Computed values

HISS gives LiLa2NbO6 in P21/c (+1% biaxial strain in the (001) plane) a computed energy band gap of 5.8 eV.
HSE06 gives ordered NaMg0.5Hg0.5F3 in R3 (uniaxial [1-100] strain of +1%) a computed energy band gap of 5.0 eV.
SCAN predicts that ordered Cd0.25Hg0.5Mg0.25Te in I-4 has a computed energy band gap of 0.5 eV.
HSE06 gives intermetallic Y2Ir2Li in Immm a computed energy band gap of 0.0 eV.
v2-sregTM predicts that In2S3 in R-3c (+1.5% shear strain between [0001] and [1-100]) has a computed energy band gap of 1.0 eV. As measured, unstrained In2S3 (I41/amd) has a band gap of 2.1 eV.
r²SCAN predicts that intermetallic Au2AgCu in Cmmm has a computed energy band gap of 0.0 eV.
SCAN+rVV10 predicts that SiS2 in Pna2_1 has a computed energy band gap of 3.5 eV.
ωB97X predicts that ordered Cd0.8Zn0.2S0.2Te0.8 in R3m (remark: doubtful: the k-mesh, or the interpolation on it, may be too coarse) has a computed energy band gap of 7.0 eV.
HSEsol predicts that PdSb2 in Pnnm has a computed energy band gap of 0.0 eV. Measurements on PdSb2 (Pa-3) find a band gap of 0 eV (a metal, no gap).
OFR2 gives intermetallic TaIrCu in Cmcm a computed energy band gap of 0.0 eV.
N12 gives intermetallic Hf2RuAl3 in R-3m a computed energy band gap of 0.0 eV.
HLE17 gives calcium cadmium bromide (Ca2CdBr6) in C2/m a computed energy band gap of 4.0 eV.
TASK gives zinc hafnium oxide (ZnHfO3) in R-3 a computed energy band gap of 5.8 eV.
LAK predicts that Na5NCl2 in R-3m (remark: doubtful: the gap is so narrow that the bands may be crossed or inverted) has a computed energy band gap of 0.1 eV.
LDA (VWN) gives Hf2PtSSe5 in P3m1 (at 4 GPa) a computed energy band gap of 0.0 eV.
HSE06 gives intermetallic TaVGa2 in Amm2 ((001) plane strained biaxially by +0.8%) a computed energy band gap of 0.0 eV.
HSEsol predicts that Th4N4Br3Cl in I4mm has a computed energy band gap of 3.7 eV.
LC-ωPBE gives ZnAlSbTe in R3m (uniaxial [1-100] strain of -1%) a computed energy band gap of 6.3 eV.
LDA predicts that ordered InP0.5Sb0.5 in Pmn2_1 has a computed energy band gap of 0.0 eV.
AM05 predicts that MgZnO2 in P3m1 has a computed energy band gap of 1.7 eV. Measurements on MgZnO2 (alloy, P63mc) find a band gap of 4.5 eV (film).
HSE06 predicts that intermetallic BaYZn4 in Immm (remark: doubtful: it relaxed to a cell whose proportions differ from the given one's by over 8%) has a computed energy band gap of 0.0 eV.
LDA predicts that chalcopyrite CuInTe2 (uniaxial [100] strain of -3%) has a computed energy band gap of 0.0 eV. When unstrained CuInTe2 (I-42d) is measured, the band gap is 0.93 eV (polycrystal, 295 K, diffuse reflectance).
BEEF-vdW gives lanthanum cobalt boride (LaCo2B2) in I4/mmm ((001) plane strained biaxially by -3%) a computed energy band gap of 0.0 eV. As measured, unstrained LaCo2B2 (I4/mmm) has a band gap of 0 eV (metallic, no gap).
MS2 predicts that intermetallic LaPdGaAl2 in Imm2 has a computed energy band gap of 0.0 eV.
PBEsol gives Rb2TeS2 in Cmc2_1 ((001) biaxial strain, ε∥ = +3%, ε⊥ = 0) a computed energy band gap of 1.0 eV.
DD-RSH-CAM gives InAl2N3 in P3m1 (+3% uniaxial strain along [0001], other dimensions held) a computed energy band gap of 2.3 eV.
HSE06 gives ordered BaS0.5Te0.5 in R3m a computed energy band gap of 3.1 eV.
PBEsol predicts that intermetallic Sc6AlSn in P4/mmm has a computed energy band gap of 0.0 eV.
DD-r²SCANH gives silver tin gallium fluoride (AgSnGaF6) in P312 (at 20 GPa) a computed energy band gap of 3.8 eV.
evGW0@r²SCAN predicts that rubidium sodium magnesium oxide (RbNaMgO2) in C2/c ((001) plane strained biaxially by -1.5%) has a computed energy band gap of 5.5 eV.
WC predicts that SbTaO4 in Pnc2 has a computed energy band gap of 2.9 eV. In experiments on SbTaO4 (phase not stated), the band gap is 3.7 eV (powder).
LDA gives intermetallic Co2Al3RuCu2 in I4mm a computed energy band gap of 0.0 eV.